PET-OMat-S+D3(BJ) (machine-learned potential) run on PbSnI6 (R3, rhombohedral) finished: elastic stiffness constant C44 = 5.69 GPa, ν_VRH = 0.287
PET-OMat-S (machine-learned potential) run on In5Al2P4As3 (R3m, rhombohedral) finished: elastic stiffness constant C44 = 27.28 GPa
PBE+D3(BJ) run on InBNSb (P-6m2, hexagonal) finished: elastic stiffness constant C44 = 6.33 GPa
GGA-PBEsol run on Mo (Im-3m, cubic) finished: elastic stiffness constant C44 = 109.6 GPa, ν_VRH = 0.301, vL (polycrystal) = 6.565 km/s, shear sound speed (polycrystalline) = 3.503 km/s, elastic Debye temperature θD = 469.1 K; vs expt.: C44 110 GPa (single crystal, 293 K, ultrasonic), Poisson's ratio 0.293 (fiber), longitudinal speed of sound 6.552 km/s (cubic, 0 K), transverse speed of sound 3350 m/s, or 3.35 km/s (298 K), Debye temperature 380 K (bcc, mean value)
GGA-PBEsol run on NbAs (I41md) finished: elastic stiffness constant C44 = 77.01 GPa, ν_VRH = 0.283, vL (polycrystal) = 6.077 km/s, shear sound speed (polycrystalline) = 3.344 km/s, elastic Debye temperature θD = 429.0 K; vs expt.: Debye temperature 450 K (Weyl semimetal phase, single crystal, calorimetric, thermal relaxation calorimetry)
MACE-MPA-0 (machine-learned potential) run on VAlO3 (R32, rhombohedral) finished: elastic stiffness constant C44 = 80.38 GPa
SevenNet-l3i5 (machine-learned potential) run on Nb3N2 (R-3m, rhombohedral) finished: elastic stiffness constant C44 = 73.26 GPa, ν_VRH = 0.346, vL (polycrystal) = 5.936 km/s, shear sound speed (polycrystalline) = 2.880 km/s, elastic Debye temperature θD = 413.0 K
PET-MAD-S 1.6 (machine-learned potential) run on ZnTiI6 (R-3, rhombohedral) finished: elastic stiffness constant C44 = 11.71 GPa, ν_VRH = 0.278, vL (polycrystal) = 2.788 km/s, shear sound speed (polycrystalline) = 1.547 km/s, elastic Debye temperature θD = 158.7 K
GGA-PBEsol run on rock-salt ZrN finished: elastic stiffness constant C44 = 119.1 GPa; vs expt.: C44 138 GPa (rock salt)
GGA-PBEsol run on Cr (Im-3m, cubic) (remark: doubtful) finished: elastic stiffness constant C44 = 95.12 GPa, ν_VRH = 0.307, vL (polycrystal) = 7.654 km/s, shear sound speed (polycrystalline) = 4.037 km/s, elastic Debye temperature θD = 603.8 K; vs expt.: C44 99 GPa (bcc, 298 K), Poisson's ratio 0.21 (isotropic), longitudinal speed of sound 6.65 km/s (isotropic), transverse speed of sound 4005 m/s (293 K), Debye temperature 606 K (compiled low-temperature limit)
PET-MAD-S 1.6+D3(BJ) (machine-learned potential) run on 1T-SnSSe finished: elastic stiffness constant C44 = 10.04 GPa
SevenNet-l3i5 (machine-learned potential) run on HgSiO3 (R32, rhombohedral) finished: elastic stiffness constant C44 = 29.55 GPa, ν_VRH = 0.443
PET-OMat-S (machine-learned potential) run on Nb7Fe6 μ phase finished: elastic stiffness constant C44 = 52.24 GPa, ν_VRH = 0.341, vL (polycrystal) = 5.195 km/s, shear sound speed (polycrystalline) = 2.549 km/s, elastic Debye temperature θD = 347.1 K
PET-OMat-S (machine-learned potential) run on Zr3Ge3N8 (R-3m, rhombohedral) finished: elastic stiffness constant C44 = 56.96 GPa, ν_VRH = 0.338, vL (polycrystal) = 6.703 km/s, shear sound speed (polycrystalline) = 3.319 km/s, elastic Debye temperature θD = 481.8 K
PBEsol+D3(BJ) run on HgCd2SeTe2 (I-4m2) finished: elastic stiffness constant C44 = 19.23 GPa, ν_VRH = 0.382, vL (polycrystal) = 3.235 km/s, shear sound speed (polycrystalline) = 1.413 km/s, elastic Debye temperature θD = 149.9 K
GGA-PBEsol run on Sc2AlN3 (P4/mmm) finished: elastic stiffness constant C44 = 187.2 GPa, ν_VRH = 0.191, vL (polycrystal) = 10.25 km/s, shear sound speed (polycrystalline) = 6.336 km/s, elastic Debye temperature θD = 955.0 K
PET-OMat-S (machine-learned potential) run on Li4Sr (P63/mmc) finished: elastic stiffness constant C44 = 5.13 GPa
EAM (force field) run on Ti2TaNi2Al11 (P4mm) finished: elastic stiffness constant C44 = 39.35 GPa
PET-OMAD-S (machine-learned potential) run on CaSnGe2 (P4/mmm) finished: elastic stiffness constant C44 = 32.32 GPa, ν_VRH = 0.319, vL (polycrystal) = 3.870 km/s, shear sound speed (polycrystalline) = 1.995 km/s, elastic Debye temperature θD = 238.9 K
SevenNet-0 (machine-learned potential) run on MnFePt (P3m1) (remark: not the ground state) finished: elastic stiffness constant C44 = 53.59 GPa, ν_VRH = 0.346, vL (polycrystal) = 5.217 km/s, shear sound speed (polycrystalline) = 2.530 km/s, elastic Debye temperature θD = 363.5 K
GGA-PBEsol run on Th2Zn (I4/mcm, tetragonal) finished: elastic stiffness constant C44 = 41.50 GPa, ν_VRH = 0.308, vL (polycrystal) = 3.244 km/s, shear sound speed (polycrystalline) = 1.708 km/s, elastic Debye temperature θD = 192.7 K
PET-OMat-S (machine-learned potential) run on SnSi5 (P3m1, trigonal) finished: elastic stiffness constant C44 = 41.65 GPa, ν_VRH = 0.234, empirical-model Hv = 7.174 GPa, vL (polycrystal) = 6.581 km/s, shear sound speed (polycrystalline) = 3.876 km/s, elastic Debye temperature θD = 451.8 K
GGA-PBE run on α-W finished: elastic stiffness constant C44 = 145.6 GPa, ν_VRH = 0.290, vL (polycrystal) = 5.162 km/s, shear sound speed (polycrystalline) = 2.809 km/s, elastic Debye temperature θD = 369.4 K; vs expt.: C44 151.4 GPa (cubic, single crystal, 293 K), Poisson's ratio 0.28 (bcc), longitudinal speed of sound 5.22 km/s (polycrystal, 295 K), transverse speed of sound 2879 m/s (bcc, polycrystal), Debye temperature 310 K (approximate value)
MACE-MPA-0 (machine-learned potential) run on Sr2BiVO6 (P4/mmm) (remark: not the ground state) finished: elastic stiffness constant C44 = 42.80 GPa, ν_VRH = 0.285, vL (polycrystal) = 5.821 km/s, shear sound speed (polycrystalline) = 3.190 km/s, elastic Debye temperature θD = 433.9 K
SevenNet-l3i5+D3(BJ) (machine-learned potential) run on CsRbI2 (P4/mmm, tetragonal) finished: elastic stiffness constant C44 = 6.36 GPa, ν_VRH = 0.283, vL (polycrystal) = 2.292 km/s, shear sound speed (polycrystalline) = 1.261 km/s, elastic Debye temperature θD = 117.7 K
GGA-PBEsol run on cubic perovskite YAlO3 (Pm-3m) finished: elastic stiffness constant C44 = 148.6 GPa, ν_VRH = 0.223, vL (polycrystal) = 8.684 km/s, shear sound speed (polycrystalline) = 5.186 km/s, elastic Debye temperature θD = 793.4 K; vs expt.: YAlO3 (Pnma): longitudinal speed of sound 8.127 km/s (isotropic value from measured K); YAlO3 (perovskite structure, Pnma): transverse speed of sound 4.57 km/s (polycrystal)
rigid-ion Morse (force field) run on alpha-quartz GeO2 finished: elastic stiffness constant C44 = 19.76 GPa; vs expt.: C44 37 GPa (single crystal, Brillouin scattering)
LDA run on B2 RuAl finished: elastic stiffness constant C44 = 139.7 GPa, ν_VRH = 0.280, vL (polycrystal) = 6.908 km/s, shear sound speed (polycrystalline) = 3.821 km/s, elastic Debye temperature θD = 539.8 K; vs expt.: Poisson's ratio 0.28 (polycrystal, experimental column of Table 8)
rev-vdW-DF2 run on Ge2SSe (R-3m, rhombohedral) finished: elastic stiffness constant C44 = 61.62 GPa, ν_VRH = 0.198, vL (polycrystal) = 4.965 km/s, shear sound speed (polycrystalline) = 3.046 km/s, elastic Debye temperature θD = 358.3 K
PET-OMat-S (machine-learned potential) run on TaNbC2 (P4/mmm, tetragonal) finished: elastic stiffness constant C44 = 130.0 GPa, ν_VRH = 0.266, vL (polycrystal) = 6.919 km/s, shear sound speed (polycrystalline) = 3.908 km/s, elastic Debye temperature θD = 576.3 K
PET-OMat-S (machine-learned potential) run on GaAlAsSb (R3m) finished: elastic stiffness constant C44 = 28.37 GPa
EAM (force field) run on hcp Au (P63/mmc) finished: elastic stiffness constant C44 = 21.73 GPa, ν_VRH = 0.419, vL (polycrystal) = 3.259 km/s, shear sound speed (polycrystalline) = 1.218 km/s, elastic Debye temperature θD = 159.9 K; vs expt.: Au (Fm-3m): longitudinal speed of sound 3.24 km/s (polycrystal, 295 K), transverse speed of sound 1.2 km/s (approximate); Au (fcc, Fm-3m): Poisson's ratio 0.42 (as drawn); Au (phase not stated): Debye temperature 165 K (low temperature limit)